First-principles data

Within WC, BaPb2SrTe4 (P2/m) is found to have a hole conductivity effective mass (directional harmonic mean) of 0.357 m0.
Within PET-OMat-S (machine-learned potential), F6NiPt (P312) is found to have a lowest ω_opt(Γ) (< 0 if imaginary) of 139.6 cm⁻¹.
Within PET-OMat-S (machine-learned potential), AgCo2Pd (P21/m) is found to have a heat of formation of 0.13 eV per atom.
H6Rb2Si (Fm-3m) was studied in GGA-PBEsol, where its theoretical min. direct gap equals 2.435 eV.
CuLa2O6Pd (R-3) (under biaxial strain of +3% in the (0001) plane) was studied in r2SCAN meta-GGA, where its out-of-plane strain normal to (0001) equals -2.851 %.
Within HSE06 hybrid DFT, ScSb (P4/mmm) (remark: doubtful: it relaxed to a cell whose proportions differ from the given one's by over 8%) is found to have a theoretical energy gap of 0.00 eV.
Hg5S4Te2Zn (P3m1) was studied in PET-MAD-S 1.6+D3(BJ) (machine-learned potential), where its B_0 equals 52 GPa.
Within r2SCAN meta-GGA, CaGaGePd (R3m) is found to have an atomic volume of 21.0 A^3/atom.
B4Mn (Pnnm) was studied in GGA-PBEsol, where its atomic volume equals 7.1 A^3/atom. Measurements on B4Mn (C2/m) find a volume of 7.33 Å³/atom (diffraction).
C2Hf3NbSi2 (P-3m1) (17% unlike-species pairs, P-3m1 ordering) was studied in r2SCAN meta-GGA, where its heat of formation equals -0.82 eV per atom.
Within PET-OMat-S (machine-learned potential), CrTe4V2 (Cm) (remark: doubtful: it relaxed to a cell whose proportions differ from the given one's by over 8%) is found to have a heat of formation of -0.26 eV per atom.
Within r2SCAN meta-GGA, epsilon1-Cu3Ge (Pmmn) (+2% uniaxial strain along [100]) is found to have an atomic volume of 12.5 A^3/atom.
Within DFT-LDA, ReRu2Sb (Fm-3m) (on the lattice of MnRu2Sb) is found to have a theoretical energy gap of 0.00 eV.
CaCoP2Rh (I-4m2) (8 GPa) was studied in GGA-PBEsol, where its atomic volume equals 13.7 A^3/atom.
Within WC, As2Cd (I4122) (under biaxial strain of -1% in the (110) plane) is found to have an elastic strain energy of 1.813 meV atom⁻¹ and a mean in-plane stress (negative in compression) of -1.096 GPa.
BiHf2KO6 (R3) was studied in MACE-MPA-0 (machine-learned potential), where its polycrystalline shear modulus in the Voigt-Reuss-Hill approximation equals 66.44 GPa, its Hill-averaged Young's modulus equals 162.8 GPa, its C11 equals 199.4 GPa, its C12 equals 66.96 GPa, its C13 equals 45.08 GPa and its C33 equals 178.8 GPa.
Within HSE06 hybrid DFT, MoNb2Si3Ge3 (C2) is found to have an electronic DOS in a window of about ±0.2 eV centered on the Fermi energy of 0.208 states/eV per atom.
Within rev-vdW-DF2, NbSe4Zr (P2/m) is found to have an atomic volume of 23.1 A^3/atom.
Al3B4N7 (R3m) (uniaxial strain ∥ [11-20]: -1%) was studied in r2SCAN meta-GGA, where its average electron effective mass equals 0.42 m0.
Within PET-OMat-S (machine-learned potential), Mg2Cd2S2SeTe (Amm2) is found to have a polycrystalline shear modulus in the Voigt-Reuss-Hill approximation of 15.51 GPa, a Hill-averaged Young's modulus of 41.71 GPa, a Poisson's ratio from the Hill-averaged bulk and shear moduli of 0.344, a longitudinal acoustic velocity (polycrystalline average) of 4.025 km s⁻¹, a S-wave velocity of the polycrystalline material of 1.961 km s⁻¹ and a Debye temperature from elastic wave velocities of 216.0 K.
ordered Cd0.75Hg0.25S (Amm2) was studied in r2SCANh, where its theoretical min. direct gap equals 1.560 eV.
Ir6TaW (P-6m2) was studied in DFT-LDA, where its theoretical energy gap equals 0.00 eV.
ZnCdSn2O6 (R3) was studied in DFT-LDA (remark: doubtful: it includes the strain energy of another functional's geometry), where its heat of formation equals -1.64 eV per atom.
Within HSE06 hybrid DFT, CdSSeZn (P63mc) (+2% biaxial strain parallel to (10-10), zero out-of-plane strain) is found to have an average nearest-neighbor distance ⟨d_NN⟩ of 2.455 Å, a shortest Cd–neighbor distance in the first coordination shell of 2.559 Å and a longest Cd bond length in the first coordination shell of 2.699 Å.